[revPBE] cubic CuPtNiGa [F-43m]: density of states within about 0.2 eV of the Fermi level = 0.543 states/eV per atom, mean Fermi velocity = 5.311 10⁵ m/s
[r2SCAN] orthorhombic NaLaRu2O6 [Imm2]: calculated band gap = 0.00 eV
[PET-OMat-S (machine-learned potential)] hexagonal MoN [P63/mmc], under biaxial strain of +1.6% in the (10-10) plane, other dimensions fixed: energy relative to the unstrained cell = 13.68 meV/atom, mean in-plane stress, positive in tension = 13.04 GPa
[PBE] orthorhombic YVAl6 [Fmm2]: density of states within about 0.4 eV of the Fermi level = 0.464 states/eV per atom
[LDA] tetragonal BaCaSn2O6 [P4/mmm]: lattice constant a = 4.039 Å, lattice constant c = 8.068 Å, density = 6.445 g/cm³, mean distance to the nearest neighbour = 2.173 Å, shortest distance from O to its first shell of neighbours = 1.982 Å, longest distance from O to its first shell of neighbours = 2.052 Å
[PBEsol] rutile TiO2, biaxially strained by +2.4% in the (110) plane: calculated band gap = 1.75 eV; vs experiment: unstrained TiO2 (rutile, P42/mnm): band gap 3.0 eV (bulk)
[PET-OMAD-S (machine-learned potential)] cubic Li2AgAl [F-43m]: longitudinal speed of sound in a polycrystal = 4.644 km/s, transverse speed of sound in a polycrystal = 2.555 km/s, elastic Debye temperature = 342.8 K
[PET-MAD-S 1.6 (machine-learned potential)] AlN (remark: without LO-TO splitting): highest zone-center phonon = 734 cm⁻¹; vs experiment: AlN (F-43m): highest zone-centre phonon 646 cm⁻¹ (film, infrared spectroscopic ellipsometry)
[PBE] CaAgCoAs2 [I-4m2], -1.5% biaxial strain in the (001) plane, other dimensions held: mean distance to the nearest neighbour = 2.652 Å, shortest distance from Co to its first shell of neighbours = 2.519 Å, longest distance from Co to its first shell of neighbours = 2.519 Å
[PET-MAD-S 1.6 (machine-learned potential)] rhombohedral Ag2TaNbO6 [R3]: volume = 12.1 Å³ per atom
[PBE] cubic Sn3N4 [I-43d] (remark: doubtful: the gap is so narrow that the bands may be inverted): hole mass (harmonic mean over directions) = 1.933 m_e
[HSE06@PBE] hexagonal GaI3O9 [P63], biaxially strained by +3.6% in the (0001) plane: calculated band gap = 4.78 eV; vs experiment: unstrained GaI3O9 (P63): band gap 3.94 eV (powder, optical measurement)
[PBEsol] trigonal Cs4RhCuC4 [P-3m1], biaxially strained by +3% in the (11-20) plane: volume = 28.9 Å³ per atom
[revTPSS] tetragonal WPt3 [I4/mmm] (remark: doubtful: it includes the strain energy of another functional's geometry): formation energy = -0.25 eV per atom
[PBEsol] tetragonal BaPd2CSe [P4mm], biaxially strained by +1% in the (100) plane: volume = 19.0 Å³ per atom
[PBEsol] orthorhombic Fe7Pt8Ni [Cmmm], under biaxial strain of -3% in the (001) plane, other dimensions fixed: density of states within about 0.4 eV of the Fermi level = 0.913 states/eV per atom, spin polarisation near the Fermi level = -21.42 %, largest spin moment on one atom = 2.775 μB, energy relative to the unstrained cell = 46.57 meV/atom, mean in-plane stress, positive in tension = -19.97 GPa
[PBEsol] tetragonal FeZn3Ni3Ge [P4mm]: density of states within about 0.2 eV of the Fermi level = 0.688 states/eV per atom, spin polarisation near the Fermi level = -30.35 %, largest spin moment on one atom = 2.399 μB
[PBE] tetragonal AuInSn2 [P4mm], biaxially strained by +1.5% in the (001) plane (remark: doubtful: the k-mesh, or the interpolation on it, may be too coarse): density of states within about 0.2 eV of the Fermi level = 0.426 states/eV per atom, mean Fermi velocity = 8.366 10⁵ m/s
[PBEsol] LuLiH2F2 [R3m], at 8 GPa: lattice constant a = 3.580 Å, lattice constant c = 16.32 Å, density = 6.106 g/cm³, mean distance to the nearest neighbour = 2.081 Å
[LDA] MgO: volume = 9.0 Å³ per atom; vs experiment: volume 9.34 Å³/atom (diffraction)
[vdW-DF-C09] triclinic Ag2H6SeSO10 [P1]: electron effective mass = 0.60 electron masses
[r2SCAN] tetragonal Ba2YCu3O8 [P4/mmm], biaxially strained by +1% in the (001) plane: density of states within about 0.4 eV of the Fermi level = 0.461 states/eV per atom, energy relative to the unstrained cell = 2.202 meV/atom, mean in-plane stress, positive in tension = 3.260 GPa
[MACE-MPA-0 (machine-learned potential)] cubic WNbCo4 [F-43m]: volume = 12.4 Å³ per atom
[r2SCAN] rhombohedral AgLi3Se2 [R-3m]: density = 4.528 g/cm³, mean distance to the nearest neighbour = 2.525 Å, lattice constant a = 4.169 Å, mean distance from the Li site to its first shell of neighbours = 2.663 Å
[RPBE] hexagonal OsBC [P-6m2]: density of states within about 0.2 eV of the Fermi level = 0.668 states/eV per atom, mean Fermi velocity = 5.323 10⁵ m/s
[PBE+D3(BJ)] CuAu-ordered Ga2PAs [P-4m2], +1% uniaxial strain along [001]: energy relative to the unstrained cell = 0.586 meV/atom, uniaxial stress, positive in tension = 0.875 GPa
[LDA] triclinic SnSeS [P1], biaxially strained by -0.5% in the (001) plane: hole mass (harmonic mean over directions) = 0.553 m_e, energy relative to the unstrained cell = 0.494 meV/atom, mean in-plane stress, positive in tension = -0.681 GPa
[SevenNet-l3i5 (machine-learned potential)] hexagonal LaAgO2 [P63/mmc]: volume = 19.8 Å³ per atom
[optB88-vdW] ZrSe2 [P-3m1]: volume = 26.0 Å³ per atom
[PBE+D3(BJ)] trigonal TaNBr [P-3m1], biaxially strained by +4.5% in the (0001) plane: density of states within about 0.4 eV of the Fermi level = 0.547 states/eV per atom, energy relative to the unstrained cell = 65.73 meV/atom, mean in-plane stress, positive in tension = 12.37 GPa
[LDA] monoclinic Al2B3N5 [C2]: volume = 7.4 Å³ per atom
[SevenNet-l3i5 (machine-learned potential)] monoclinic CdIn2Se2Te2 [C2], uniaxially strained by +3% along [100]: volume = 34.6 Å³ per atom